{"formula": "ordered ZrTaTe0.25Se0.75", "sg": "#107", "xc": "HSE06+D3(BJ)", "V/N [Å³/atom]": 19.4}
{"formula": "Au7AgPdSn3", "sg": "#44", "xc": "PBEsol", "V/N [Å³/atom]": 18.1}
{"formula": "cubic perovskite barium titanate", "xc": "rigid-ion Morse (force field)", "V/N [Å³/atom]": 12.8, "measured": "volume = 13.61 Å³/atom (diffraction)"}
{"formula": "PtWSe4", "sg": "#166", "xc": "OFR2", "remark": "doubtful: it includes the strain energy of another functional's geometry", "enthalpy of formation [eV/atom]": -0.32}
{"formula": "Mg5PdIn2", "sg": "#139", "case": "+1% biaxial strain parallel to (001)", "xc": "SCAN", "remark": "doubtful", "D(E) averaged from about 0.2 eV below to about 0.2 eV above E_F [states/eV per atom]": 0.313}
{"formula": "La4CuO7", "sg": "#12", "xc": "MACE-MPA-0 (machine-learned potential)", "min. optical phonon freq. at Γ (imag. as negative) [cm⁻¹]": 76.78}
{"formula": "ordered PbSn3Se3.5S0.5", "sg": "#8", "case": "+1% biaxial strain parallel to (010)", "xc": "r2SCAN+rVV10", "maximum distance from Se to its first-shell neighbors [angstrom]": 3.235, "strain along the (010) plane normal [%]": -0.548}
{"formula": "CsGeO6I", "sg": "#149", "xc": "PBEsol", "min. optical phonon freq. at Γ (imag. as negative) [cm⁻¹]": 54.19, "mean high-frequency relative permittivity": 3.145, "n_∞ (orientational average)": 1.774}
{"formula": "Pb4GeTe5", "sg": "#166", "xc": "PBEsol", "single-crystal elastic constant C33 [GPa]": 70.71, "single-crystal elastic constant C44 [GPa]": 48.83, "Poisson's ratio ν_H in the Hill approximation": 0.236, "longitudinal sound speed in the polycrystalline material [km/s]": 3.281, "transverse elastic wave velocity in the polycrystal [km/s]": 1.929, "Debye temperature from elastic constants [K]": 200.9}
{"formula": "Ga2STe2", "sg": "#44", "xc": "r2SCAN", "enthalpy of formation [eV/atom]": -0.52}
{"formula": "CO2", "sg": "P42/mnm", "case": "at 4 GPa", "xc": "HSE06+D3", "remark": "doubtful: two programs disagree under rev-vdW-DF2", "electron band mass [m_e]": 0.81}
{"formula": "C6H4N2O4", "sg": "P21/c", "case": "at 1.5 GPa", "xc": "r2SCAN+D4", "electron band mass [m_e]": 2.36}